According to PET-MAD-S 1.6 (machine-learned potential), PbCdSn2Se4 [P2/m] has a cell volume per atom of 26.8 Å3/atom. According to rev-vdW-DF2, WSe2 [P-6m2] (at 1.5 GPa) has a cell volume per atom of 20.5 Å3/atom. In experiments on WSe2 (P63/mmc) at ambient pressure, the volume is 20.15 Å³/atom (diffraction). According to r²SCAN, Pb4CdS3Se2 [R3m] (+1.5% equibiaxial strain in (11-20)) has a cell volume per atom of 26.8 Å3/atom. According to PBEsol, La3Y2LuO9 [P3m1] has a cell volume per atom of 14.5 Å3/atom. According to PBEsol, Ti9O17 [P-1] has a cell volume per atom of 10.4 Å3/atom. When it is measured, the volume is 10.45 Å³/atom (diffraction). At the LDA level, Mg3Sn5 [Pmmm] shows a cell volume per atom of 23.7 Å3/atom. According to PET-OMat-S (machine-learned potential), IrPtCuAl3 [Cmmm] has a cell volume per atom of 14.0 Å3/atom. At the PBEsol level, WAlO4 [C2/m] (+1% equibiaxial strain in (100)) shows a cell volume per atom of 10.0 Å3/atom. Experimentally, unstrained WAlO4 (C2/m) has a volume of 9.78 Å³/atom (diffraction). According to r²SCAN, TbCuAs2 [P4/nmm] (+0.75% biaxial strain in the (001) plane) has a cell volume per atom of 18.8 Å3/atom. Experiment gives unstrained TbCuAs2 (P4/nmm) a volume of 18.83 Å³/atom (293 K, diffraction). At the HSE06 level, K2UBr6 [Fm-3m] shows a cell volume per atom of 37.4 Å3/atom. At the PBEsol level, Ta4V3 [P6/mmm] shows a cell volume per atom of 15.8 Å3/atom. According to r²SCAN, Si [C2/m] (+2.4% equibiaxial strain in (010)) has a cell volume per atom of 21.8 Å3/atom. Measurements on unstrained Si (Fd-3m) find a volume of 20.02 Å³/atom (298 K, diffraction). At the rVV10 level, CH4N2S [Pmc21] (at 1 GPa) shows a cell volume per atom of 10.0 Å3/atom. At the PBEsol level, Bi2Sb4O8BrCl [I4/mmm] shows a cell volume per atom of 16.3 Å3/atom. According to rev-vdW-DF2, MoSn2S3Se3 [R3] has a cell volume per atom of 23.7 Å3/atom. At the PET-OMAD-S (machine-learned potential) level, Ga4Al3P6As [R3m] (-1% equibiaxial strain in (10-10)) shows a cell volume per atom of 20.3 Å3/atom.